Q: What does r2SCAN+U give for FeCrP2O8 (P21/m)?
A: The V/N is 11.1 A^3/atom.

Q: What does r2SCAN meta-GGA give for V6Si5 (Ibam)?
A: The max. atomic moment is 0.90 μB, the net magnetization is 0.11 T, the spin polarization ratio at the Fermi energy (absolute value) is 16 % and the E(lowest non-FM order) − E(FM) is 10 meV per magnetic atom.

Task: estimate the RPBE result for GaHfNi2(110) (Fm-3m) (remark: on (110), next to Hf and Ni).
Answer: RPBE energy of NH3 fragments coadsorbed on neighboring sites -1.39 eV

Task: estimate the r2SCAN+rVV10 result for HfTe3 (Cmcm).
Answer: energy barrier for interlayer sliding 4.48 meV/Å^2 and energy barrier for interlayer sliding at the more resistant gap if two exist 4.48 meV/Å^2

Q: What does r2SCAN+rVV10 give for GdThTe6 (Amm2)?
A: The elongation of the Wulff shape is 1.05, the particle flatness (Wulff model) is 2.71, the surface area fraction of the dominant form on the equilibrium crystal shape is 55 %, the mean surface energy of the equilibrium morphology is 0.36 J m⁻², the ΔEf (5 nm particle) is -1.005 eV atom⁻¹ and the Wulff crystal sphericity is 0.79.

Q: What does r2SCAN meta-GGA give for Al4Rh3Ni (P4/mmm)?
A: The V/N is 12.9 A^3/atom.

Q: What does r2SCAN+rVV10 give for chalcopyrite TlCuS2 (I-42d)?
A: The formation energy per atom is -0.32 eV atom⁻¹.
In the lab, it shows a formation enthalpy of -93.59 kJ/mol, or -0.2425 eV/atom (298 K, EMF with Cu4RbCl3I2 solid electrolyte).

Task: estimate the r2SCAN meta-GGA result for CuNi4Tb (Cmmm) (remark: 4f moments left out; the magnetic order is undecided).
Answer: max. atomic moment 0.29 μB, net magnetization 0.12 T, spin polarization ratio at the Fermi energy (absolute value) 40 % and E(lowest non-FM order) − E(FM) 1 meV per magnetic atom

Task: estimate the r2SCANh result for Be7ZnSn8As16 (I-4).
Answer: density 5.26 g/cm3 and decomposition energy (negative if stable) 4 meV/atom

Q: What does RPBE give for Ag2Pd3Ba(10-10) (P6/mmm)?
A: The E_ads(O) from RPBE is 0.95 eV.

Task: estimate the r2SCAN meta-GGA result for InTiCo2 (Fm-3m).
Answer: density 8.29 g/cm3, decomposition energy (negative if stable) -25 meV/atom, E_coh 4.38 eV atom⁻¹ and electronic DOS g(EF) 0.29 per eV per atom

Task: estimate the derived from a search for surface states (r2SCAN) result for tetragonal ZnP2.
Answer: semilocal Eg(surface)/Eg(bulk) 100 %